Within PBE+U, Hg2Fe2OF6 (Fd-3m, cubic) is found to have a lattice constant a of 10.72 Å.

ordered Cd0.75Zn0.25S (Pm, monoclinic) (-0.5% biaxial strain in the (001) plane) was studied in Stillinger-Weber (force field), where its energy relative to the unstrained cell equals 0.509 meV/atom and its mean in-plane stress, positive in tension equals -0.696 GPa.

InGa5N5Sb (P3m1, trigonal) was studied in DFT (PBE), where its volume equals 15.4 Å³ per atom.

As measured, C (diamond, Fd-3m) has a hole mass of 1.1 m_e (300 K). hexagonal diamond (carbon) was studied in SCC-DFTB (tight binding), where its hole mass (harmonic mean over directions) equals 0.565 m_e.

Within HSE03, TiVO4 (I-4m2, tetragonal) (started as I-4m2) is found to have a largest spin moment on one atom of 0.891 μB.

Within PET-OMAD-S (machine-learned potential), ZnTiBi2 (P3m1, trigonal) (+2.4% biaxial strain in the (0001) plane) is found to have a volume of 27.5 Å³ per atom.

Within DFT (PBEsol), Sc3InYN5 (I4mm, tetragonal) is found to have a density of 5.574 g/cm³, a mean distance to the nearest neighbour of 2.236 Å, a lattice constant a of 3.259 Å, a lattice constant c of 22.93 Å and a mean distance from the Y site to its 6 nearest neighbours of 2.323 Å.

A sheet of PbSnO2 (+1.6% biaxial strain in its plane) was studied in GLLB-SC, where its hole mass (harmonic mean over directions) equals 4.540 m_e.

Within DFT (PBE), ordered Sn0.5Ge0.5O2 (P-421m, tetragonal) (remark: doubtful) is found to have a static dielectric constant of 16.1.

LiCaBi (F-43m) was studied in GW (G0W0 from PBE), where its calculated band gap equals 2.22 eV.

Within PBE0@PBE, Zn2As2O7 (zinc pyroarsenate) (C2/m, monoclinic) is found to have a calculated band gap of 4.47 eV.

Experimentally, LaSi (Pnma) at ambient pressure has a band gap of 0 eV (metallic, no gap). Within DFT (PBEsol), FeB-type lanthanum monosilicide (at 4 GPa) is found to have a calculated band gap of 0.00 eV.

Within PET-OMAD-S (machine-learned potential), AgInCuSn (Pm, monoclinic) (-1% uniaxial strain along [001]) is found to have an energy relative to the unstrained cell of 0.170 meV/atom and a uniaxial stress, positive in tension of -0.284 GPa.

InAlPSb (R3m, rhombohedral) (-2% biaxial strain in the (0001) plane) was studied in SevenNet-l3i5 (machine-learned potential), where its lowest optical phonon at the zone centre (negative if imaginary) equals 62.49 cm⁻¹.

ordered Sr0.5Ca0.5O (R-3m, rhombohedral) (at 4 GPa) was studied in DFT (PBEsol), where its bulk modulus equals 125 GPa.

Within DFT (PBEsol), MoPt2Si3 (Pmc21, orthorhombic) (-1% biaxial strain in the (001) plane) is found to have a density of states within about 0.4 eV of the Fermi level of 0.212 states/eV per atom, an energy relative to the unstrained cell of 3.862 meV/atom and a mean in-plane stress, positive in tension of -4.355 GPa.

Measurements on CoSi2 (Fm-3m) find a volume of 12.87 Å³/atom (diffraction). fluorite-type CoSi2 (Fm-3m) was studied in AM05, where its volume equals 12.5 Å³ per atom.

Within PET-OMAD-S (machine-learned potential), a sheet of AlN (aluminum nitride) (-1.6% uniaxial strain along a shortest lattice vector) is found to have an energy relative to the unstrained cell of 3.695 meV/atom and a uniaxial stress, positive in tension of -1.737 N/m.

Within MACE-MPA-0 (machine-learned potential), CoPtNi2 (P2/m) is found to have a lowest optical phonon at the zone centre (negative if imaginary) of 87.46 cm⁻¹.

Within SCAN, KPbCl3 (Pm-3m) is found to have a calculated smallest direct gap of 2.257 eV.

Within DFT (LDA), ScIn2GaN4 (Cm, monoclinic) (-0.5% biaxial strain in the (001) plane) is found to have an energy relative to the unstrained cell of 0.504 meV/atom and a mean in-plane stress, positive in tension of -1.177 GPa.

Ti2ZrMoSi4 (Pm) (+1.2% uniaxial strain along [100]) was studied in MACE-MPA-0 (machine-learned potential), where its volume equals 15.4 Å³ per atom.

Within PET-MAD-S 1.6 (machine-learned potential), LiMgAlF6 (P312, trigonal) is found to have a volume of 9.7 Å³ per atom.

Within DFT (PBEsol), ordered PdTe0.5Se0.5 (P-6m2, hexagonal) (at 3 GPa) is found to have a volume of 22.5 Å³ per atom.